When the (110) surface plane of rutile HfO2 in P42/mnm (d_slab = 3.5 Å) is calculated with r²SCAN+rVV10, the surface energy γ is 2.5 J/m².
When TiSiC2 in R3m is calculated with DFT-PBEsol, the theoretical largest spacing between adjacent energy levels near the Fermi level is 1.233 eV and the theoretical energy separation between the highest filled and lowest empty states is 1.233 eV.
When SnGe (tin germanide) in C2/m (+4.5% biaxial strain in the (010) plane) is calculated with DFT-PBEsol, the density of electronic states g(E) within roughly 0.4 eV on either side of the Fermi level is 0.463 states/eV per atom.
We ran DFT-PBEsol on the (010) surface plane of InSe (indium selenide) in Pnnm (d_slab = 22.1 Å) and found that its surface energy γ is 0.6 J/m².
We ran DFT (LDA) on the point defect In_Ga[0] in CuAu-ordered InGaSb2 in P-4m2 (32-atom host supercell, chemical potentials taken from the elemental phases) (remark: doubtful: it includes the strain energy of another functional's geometry) and found that its ΔEf is -0.2 eV.
We ran r²SCAN+D3(BJ)-ATM on the point defect N_O in wurtzite ZnO (1 out of 18) and found that its net spin magnetization integrated over the cell is 1 μB and its highest spin magnetic moment among all atomic sites is 0.342 μB.
We ran DFT-PBE on the (110) surface plane of body-centered cubic V (d_slab = 10.6 Å) and found that its surface energy γ is 2.4 J/m². When V (bcc, Im-3m) is measured, the mean surface energy is 2.5 J/m².
When the point defect V_Si[0] in Ti2SiGe in Pmmm (32-atom host supercell, chemical potentials taken from the elemental phases) is calculated with PET-OMat-S (machine-learned potential), the ΔEf is 1.8 eV.
When a freestanding sheet of Sn2WCrS8 (tin tungsten chromium sulfide) in Pmm2 (2-layer stack) is calculated with DFT-r2SCAN (remark: doubtful), the work function φ is 3.9 eV.
We ran DFT (LDA) on a freestanding sheet of TaWMo2S8 (tantalum tungsten molybdenum sulfide) in Cm (2-layer stack) and found that its work function φ is 6.1 eV.
When Si4SnGe3 in Pm-3m is calculated with AM05, the density of electronic states g(E) within roughly 0.4 eV on either side of the Fermi level is 0.575 states/eV per atom.
We ran HSE06@PBE on the (11-20) surface of ferroelectric LiNbO3 in R3c (7.8 Å film) and found that its theoretical band-gap energy is 4.9 eV. As measured, bulk LiNbO3 (R3c) has an optical gap of 3.7 eV (298 K).
When ZrTiSi2 (zirconium titanium silicide) in P21/m is calculated with PET-MAD-S 1.6 (machine-learned potential) (remark: without LO-TO splitting), the highest-frequency Γ mode without LO–TO splitting is 422 1/cm.
We ran DFT-PBE on MgZn3Sn2Ge2N8 in P1 and found that its theoretical density is 5.746 g cm⁻³, its average nearest-neighbour interatomic distance is 1.971 Å, its cell length a is 5.401 Å, its cell length b is 5.710 Å, its unit-cell parameter c is 6.701 Å and its average distance d_avg from Zn to the 4 nearest atoms is 2.088 Å.
We ran r²SCAN+D3(BJ) on a freestanding sheet of NbW3S8 (niobium tungsten sulfide) in Cm (2-layer stack) and found that its average nearest-neighbour interatomic distance is 2.410 Å, its thickness excluding van der Waals radii is 9.168 Å and its mean interlayer spacing ⟨d⟩ is 6.062 Å.
When the point defect W_S[0] in a sheet of WS2 (tungsten sulfide) (in the tungsten-rich limit, using a cell of 36 atoms) is calculated with SevenNet-0 (machine-learned potential), the ΔEf is 3.2 eV.
We ran r²SCAN+rVV10 on the point defect Ge_N (next to 1 Al) in InAl2N2P in P3m1 (1 out of 8) and found that its density of electronic states g(E) within roughly 0.4 eV on either side of the Fermi level is 0.159 states/eV per atom.
When GaAl2P2As in P3m1 is calculated with DFT-PBEsol, the V/N is 21 Å³/atom.
We ran DFT-PBEsol on fcc La in Fm-3m and found that its density of electronic states g(E) within roughly 0.2 eV on either side of the Fermi level is 1.774 states/eV per atom and its avg. Fermi velocity vF is 4.563 10⁵ m/s.
When the (100) surface plane of CdHgZnTe3 (cadmium mercury zinc telluride) in Imm2 (d_slab = 9.0 Å) is calculated with HSE06@PBE, the theoretical band-gap energy is 1.8 eV.
When NiAgAl3 in P3m1 is calculated with DFT-PBE, the theoretical density is 5.199 g cm⁻³, the average nearest-neighbour interatomic distance is 2.488 Å, the average distance d_avg from Ag to the 11 nearest atoms is 2.730 Å and the average distance d_avg from Ni to the 11 nearest atoms is 2.648 Å.
We ran PBE+D3(BJ) on the (110) surface plane of zinc-blende CdSe in F-43m (d_slab = 8.6 Å) and found that its electron affinity χ is 4.3 eV. Experiment gives CdSe (wurtzite, P63mc) an electron affinity of 4.95 eV (300 K).
We ran DFT-PBE on the (100) surface plane of TiPdAlAs (titanium palladium aluminum arsenide) in Pmn21 (d_slab = 3.6 Å) and found that its density of electronic states g(E) within roughly 0.2 eV on either side of the Fermi level is 0.739 states/eV per atom.
We ran DFT-r2SCAN on the (0001) surface plane of La2O3 (lanthanum oxide) in P-3m1 (d_slab = 5.9 Å) and found that its electron affinity χ is 1.4 eV. In experiments on La2O3 (P-3m1), the electron affinity is 1.9 eV.
We ran DFT-PBE on the (001) surface of LuN in Fm-3m (11.9 Å film) and found that its ionization potential is 3.3 eV.
When a (110) slab of SrAg2 intermetallic (t ≈ 8 Å, outermost Ag atoms replaced with Li) is calculated with DFT-r2SCAN, the work function φ is 2.7 eV.
When the point defect V_Sc[0] in ScCu3Se3 (scandium copper selenide) in R-3 (28-atom host supercell, chemical potentials taken from the elemental phases) is calculated with LAK (remark: doubtful: it includes the strain energy of another functional's geometry), the ΔEf is 3.8 eV.
We ran DFT-PBEsol on the (110) surface plane of CsCl-type YRh (d_slab = 4.8 Å) and found that its average nearest-neighbour interatomic distance is 2.751 Å, its geometric slab thickness excluding atomic radii is 2.527 Å and its minimum interatomic distance is 2.751 Å.
When Co4Ag3Pd in R-3m is calculated with DFT-PBEsol, the V/N is 13 Å³/atom.
When the (110) surface of zinc-blende CdS in F-43m (14.4 Å film) is calculated with WC, the electron affinity χ is 4.6 eV. Experimentally, CdS (P63mc) has an electron affinity of 4.8 eV (single crystal, photoemission).
When a neutral Sc vacancy in Sc4InN5 in I4/m (30-atom cell) is calculated with BLYP, the highest spin magnetic moment among all atomic sites is 0.174 μB.
When the point defect Mo_Ti in TiSi (titanium silicide) in Cmmm (1 out of 16) is calculated with PET-MAD-S 1.6 (machine-learned potential), the substitution energy E_sub is 1.0 eV.